Computed values

compound, symmetry, theory, result, experimental value
cobaltous fluoride, "P-31m, trigonal", r2SCAN+U+rVV10, maximum on-site magnetic moment 2.65 Bohr magnetons; saturation magnetic polarisation Js 0.34 T; energy advantage of parallel spin alignment over the best alternative arrangement -18.2 meV per magnetic atom, "CoF2 (P42/mnm): ordered moment 2.57 μB (for Co, at a low temperature)"
TiY2N2, "Cmm2, orthorhombic", r²SCAN, ρ_calc 5.41 g cm⁻³; formation energy with respect to competing phases 30 meV per atom; energy of cohesion 6.08 eV per atom; electronic DOS g(EF) 0.29 per eV per atom, -
Sr2Cu3Co2N3, P4mm, r²SCAN, net magnetization 0.00 μB/atom, -
antifluorite dicalcium silicide, -, r²SCAN, formation enthalpy -0.55 eV per atom, "Ca2Si (Pnma): formation enthalpy -168 kJ/mol (powder, 298 K, Knudsen effusion mass spectrometry and microbalance)"